1. perovskite-type YRh3B: r2SCAN meta-GGA volume 14.6 Å³/atom [expt.: volume = 14.44 Å³/atom (diffraction)]
2. In4PAs3 [Pmm2], +1.2% biaxial strain in the (001) plane: DFT (PBE) volume 29.1 Å³/atom
3. Ni3Zn3Sn2 [Pmm2]: DFT (PBE) volume 15.1 Å³/atom
4. InAl2Sb2As [P3m1]: r2SCAN meta-GGA volume 29.0 Å³/atom
5. NiAgCo2 [P4/mmm]: MACE-MPA-0 (machine-learned potential) volume 12.7 Å³/atom
6. GeSb (germanium antimonide) [Fm-3m]: DFT-LDA volume 23.2 Å³/atom
7. CuSn5O6 [P4mm], +1.2% biaxial strain in the (001) plane: rev-vdW-DF2 volume 17.3 Å³/atom
8. Y8CoIn3 [P63mc]: DFT (PBE) volume 27.5 Å³/atom
9. In3Ga4AlTe8 [P3m1]: PBE+D3(BJ) volume 31.8 Å³/atom
10. Si2GeSn [P-4m2]: PET-MAD-S 1.6 (machine-learned potential) volume 24.3 Å³/atom
11. HfNb2CN2 [P3m1]: DFT (PBEsol) volume 11.0 Å³/atom
12. TmDy2Mn2Si3 [Cmcm]: DFT (PBE) volume 19.0 Å³/atom
13. NbWS4 [P-6m2], -0.8% biaxial strain in the (0001) plane: rev-vdW-DF2 volume 18.3 Å³/atom
14. LaHO2 [P21/m], -3% biaxial strain in the (001) plane: PET-MAD-S 1.6 (machine-learned potential) volume 12.9 Å³/atom
15. Sr2TiPbO6 [P4/mmm], at 7.5 GPa: DFT-LDA volume 12.5 Å³/atom
16. AuCu6 [R-3m]: RPBE volume 13.6 Å³/atom
17. K2PbSnH6 [P4/mmm]: DFT (PBEsol) volume 16.7 Å³/atom
18. CaTlNiO4 [P212121]: PBE+U volume 14.5 Å³/atom
19. ScGa2AlO6 [R-3], R-3 order with 100% unlike pairs: DFT (PBE) volume 10.2 Å³/atom
20. cubic calcium zirconium trioxide, at 1.5 GPa: rSCAN volume 13.7 Å³/atom [expt.: CaZrO3 (Pm-3m) at ambient pressure: volume = 12.99 Å³/atom (diffraction)]
21. rocksalt barium monosulfide [Fm-3m]: PBE+D4 volume 32.5 Å³/atom [expt.: volume = 32.58 Å³/atom (diffraction)]
22. Sn2SiN4 [Fd-3m]: MACE-MPA-0 (machine-learned potential) volume 11.6 Å³/atom
23. ordered Cd0.5Hg0.5S [P3m1], +0.75% biaxial strain in the (0001) plane: Stillinger-Weber (force field) volume 25.2 Å³/atom
24. Ti3V2CN4 [R3m], at 6 GPa: GFN1-xTB (tight binding) volume 8.3 Å³/atom
25. Ti2PtAg [P4/mmm]: DFT (PBE) volume 16.4 Å³/atom
26. beta-divanadium nitride, -0.5% uniaxial strain along [11-20]: GFN1-xTB (tight binding) volume 10.3 Å³/atom
27. Ga2B4N5As [P3m1]: PBE+D3(BJ) volume 10.8 Å³/atom
28. ordered Mg0.5Zn0.5Se [P4/mmm]: DFT (PBEsol) volume 19.3 Å³/atom
29. ordered Sn0.125Ge0.25Si0.625 [P3m1], at 4 GPa: GFN1-xTB (tight binding) volume 22.5 Å³/atom
30. RhPtO4 [Cmmm], +1.5% uniaxial strain along [010]: MACE-MPA-0 (machine-learned potential) volume 11.3 Å³/atom
31. ordered Sn0.1Si0.4Ge0.5 [R3m], -0.75% biaxial strain in the (0001) plane: GFN1-xTB (tight binding) volume 23.8 Å³/atom
32. AgZr2 [I4/mmm]: DFT (PBEsol) volume 20.6 Å³/atom [expt.: volume = 21.08 Å³/atom (diffraction)]